{"formula": "rhombohedral AlGaO3", "sg": "R3c", "case": "+1% biaxial strain in the (0001) plane", "xc": "PW91", "harmonic mean of the directional hole effective masses [m_e]": 1.601}
{"formula": "tetragonal InO6Pb2Ta", "sg": "I4/m", "xc": "HSE06@PBE", "calculated lowest direct band-gap energy E_dir [eV]": 3.484}
{"formula": "rhombohedral BeHg2Mg2Te5", "sg": "R3m", "xc": "PBE", "mass per unit volume [g/cm^3]": 5.498, "mean distance to the closest neighbouring atom [Å]": 2.730, "cell length a [Å]": 4.529, "cell parameter along the c axis [Å]": 55.95, "average Mg-site bond length (4 nearest neighbors) [Å]": 2.798}
{"formula": "trigonal ordered Ga0.5Al0.5N", "sg": "P3m1", "case": "+3% uniaxial strain along [0001]", "xc": "PBEsol", "lowest q = 0 optical phonon frequency ν_opt (minus sign if imaginary) [cm^-1]": 179.0, "mean high-frequency relative permittivity": 5.228, "long-wavelength refractive index n∞ averaged over polarisation directions": 2.286, "optical anisotropy Δn (ne − no)": 0.070, "experiment": "Ga0.5Al0.5N (alloy, P63mc): electronic permittivity 4.4 (film, in the basal plane, infrared ellipsometry)"}
{"formula": "monoclinic ordered ZnS0.25Se0.75", "sg": "Cm", "case": "Cm order with 46% unlike pairs", "xc": "PBEsol", "remark": "doubtful: it relaxed to a cell whose proportions differ from the given one's by over 8%", "E_rel (reference: Cm ordering, 42% unlike pairs) [meV atom⁻¹]": -0.721}
{"formula": "tetragonal AuCl6Cs2Sb", "sg": "P4/mmm", "xc": "PET-MAD-S 1.6 (machine-learned potential)", "bulk elastic modulus [GPa]": 23}
{"formula": "antifluorite Mg2Sn", "sg": "Fm-3m", "xc": "PBE+D3(BJ)", "remark": "without LO-TO splitting", "highest optical phonon frequency at Γ [cm^-1]": 219, "experiment": "highest zone-centre phonon 221 cm⁻¹ (antifluorite, ceramic, 300 K, Raman spectroscopy)"}
{"formula": "tetragonal Ga6N8SiZn", "sg": "P-42m", "case": "+2.4% shear strain between [110] and [001]", "xc": "AM05", "remark": "doubtful", "harmonic mean of the directional hole effective masses [m_e]": 0.503}
{"formula": "hexagonal N8Si3Zr3", "sg": "P-6", "xc": "HSE06@PBE", "calculated lowest direct band-gap energy E_dir [eV]": 3.290}
{"formula": "rhombohedral ordered Ta0.25Nb0.75N", "sg": "R-3m", "xc": "r2SCAN", "electronic density of states near the Fermi level (within about 0.2 eV) [states/eV per atom]": 0.438}
{"formula": "orthorhombic Si6Ta2V", "sg": "C222", "xc": "PBEsol", "mass per unit volume [g/cm^3]": 7.791, "mean distance to the closest neighbouring atom [Å]": 2.516, "cell length a [Å]": 4.672, "cell parameter along the b axis [Å]": 8.184, "cell parameter along the c axis [Å]": 6.481, "average V-site bond length (10 nearest neighbors) [Å]": 2.632}
{"formula": "monoclinic GeSiTi", "sg": "C2/c", "case": "-0.8% biaxial strain in the (001) plane", "xc": "BLYP", "electronic density of states near the Fermi level (within about 0.2 eV) [states/eV per atom]": 0.379, "strain-induced change in total energy [meV atom⁻¹]": 1.358, "average in-plane normal stress (+ tensile, − compressive) [GPa]": -1.742}
{"formula": "LaPd2As2", "sg": "I4/mmm", "xc": "r2SCAN", "electronic density of states near the Fermi level (within about 0.2 eV) [states/eV per atom]": 0.300}
{"formula": "monoclinic PtS4Sn", "sg": "P2/m", "case": "-2% biaxial strain in the (001) plane", "xc": "PBE+D3(BJ)", "remark": "doubtful", "electron effective mass [m_e]": 0.38}
{"formula": "tetragonal In", "sg": "I4/mmm", "xc": "SevenNet-l3i5 (machine-learned potential)", "single-crystal elastic constant C11 [GPa]": 32.97, "single-crystal elastic constant C12 [GPa]": 32.27, "single-crystal elastic constant C13 [GPa]": 32.63, "single-crystal elastic constant C33 [GPa]": 37.74, "single-crystal elastic constant C44 [GPa]": -1.01, "experiment": "C11 44.5 GPa (single crystal, 293 K), C12 40.1 GPa (body-centered tetragonal, single crystal, 298 K, adiabatic), C13 41.5 GPa (tetragonal, single crystal), C33 44.4 GPa (single crystal, 293 K), C44 6.53 GPa (bct, single crystal, 300 K)"}
{"formula": "PtPdSi2", "sg": "P21/m", "case": "-3% biaxial strain in the (010) plane", "xc": "PBEsol", "calculated band-gap energy [eV]": 0.00}
{"formula": "cubic BiCl6K2Rb", "sg": "Fm-3m", "case": "at 4.5 GPa", "xc": "LDA", "electron effective mass [m_e]": 0.51}
{"formula": "monoclinic AgInO8W2", "sg": "P2/c", "case": "-2.4% biaxial strain in the (001) plane, other dimensions held", "xc": "PBE0@PBE", "calculated lowest direct band-gap energy E_dir [eV]": 4.499, "experiment": "AgInO8W2 (P2/c): band gap 3.12 eV (nanostructure, UV-vis diffuse reflectance)"}
{"formula": "orthorhombic NbSi8Ti3", "sg": "Pmm2", "case": "+2% uniaxial strain along [100], other dimensions held", "xc": "PET-OMat-S (machine-learned potential)", "strain-induced change in total energy [meV atom⁻¹]": 4.545, "uniaxial tensile stress (negative in compression) [GPa]": 4.904}
{"formula": "monoclinic MnS2Zn", "sg": "Cm", "case": "+1% biaxial strain in the (001) plane", "xc": "PBE", "cell length a [Å]": 6.691, "cell parameter along the b axis [Å]": 3.920, "cell parameter along the c axis [Å]": 6.734, "mass per unit volume [g/cm^3]": 3.674, "mean distance to the closest neighbouring atom [Å]": 2.361, "minimum first-shell distance around Mn [Å]": 2.353}
{"formula": "trigonal CdMg3S3Se3Zn2", "sg": "P31m", "xc": "PBEsol+U", "electron effective mass [m_e]": 0.16}
{"formula": "trigonal HgPb3STe3", "sg": "P3m1", "xc": "LDA", "remark": "doubtful", "electronic density of states near the Fermi level (within about 0.2 eV) [states/eV per atom]": 0.199}
{"formula": "MnI2", "case": "sheet", "xc": "PBEsol", "remark": "not the ground state", "ionization potential [eV]": 5.28}
{"formula": "PbSiC2", "sg": "R3m", "xc": "PBE0@PBE", "calculated lowest direct band-gap energy E_dir [eV]": 2.246}